Simulation summary

## rocksalt ScSb in Fm-3m
DFT-PBEsol results
V/N: 24.5 Å^3/atom
expt.: volume 24.87 Å³/atom (diffraction)